Simulation summary

Au$_2$CeP$_2$ (I4/mmm, tetragonal) by PET-OMat-S (machine-learned potential) → E$_{form}$ -0.5 eV per atom
CS$_2$ (Pbcn, orthorhombic), at 2 GPa by HSE06+D3 → cell volume per atom 23 Å³/atom
Cs$_2$SiF$_6$ (Fm$\bar{3}$m, cubic) by GLLB-SC → calculated smallest direct gap 13.34 eV
In$_5$Pd$_8$Ni (Amm2, orthorhombic) by WC → calculated energy gap 0.0 eV
NbLaPb$_2$O$_6$ (C2/m, monoclinic) by DFT-HSE06 → E$_{form}$ -2.3 eV per atom
RuLuSr$_2$O$_6$ (P4/mmm, tetragonal) by DFT-PBEsol (remark: not the ground state; doubtful) → near-E$_F$ spin polarization 47.89 %
Al$_2$CuAsSe$_2$ (I$\bar{4}$m2, tetragonal), on the lattice of CuAl2PSe2 by DFT-r2SCAN → nearest-neighbor distance averaged over all atoms 2.392 Å, avg. NN distance at the As site (4 neighbors) 2.409 Å
SnMgSi$_2$O$_7$ (C2, monoclinic) by SevenNet-0 (machine-learned potential) → lowest zone-center optical phonon frequency (negative if imaginary) 97.62 cm^-1
alpha-cristobalite SiO$_2$ (P4$_1$2$_1$2, tetragonal) by DFT-PBEsol → cell volume per atom 15 Å³/atom [observed: volume 14.35 Å³/atom (diffraction)]
2H-SnS2 (P-3m1), +3.6% shear strain between [1-100] and [11-20] by rev-vdW-DF2 → hole effective mass (harmonic mean over directions) 0.819 m_0, elastic strain energy 4.144 meV/atom, τ 1.605 GPa
TiCoPtAl (Pmma) by DFT-HSE06 → calculated energy gap 0.0 eV
MoZrSi (P$\bar{6}$2m, hexagonal) by DFT (LDA) → DOS near E$_F$ (about ±0.2 eV) 1.076 states/eV per atom
Mn$_3$Na$_2$Cl$_8$ (R$\bar{3}$m, rhombohedral), spins 120° order by DFT-r2SCAN → net magnetic moment μ 0.0 Bohr magnetons per atom
CO$_2$ (Pnma, orthorhombic) by HSE06+D3 → compression modulus 7 GPa [observed: CO2 (I, Pa-3): bulk modulus 6.1 GPa]
ZrBaN$_2$ (I$\bar{4}$2d, tetragonal) by DFT-PBEsol → static relative permittivity 17
Fe3Pt4Si (I4/mmm) by PET-OMat-S (machine-learned potential) → compression modulus 171 GPa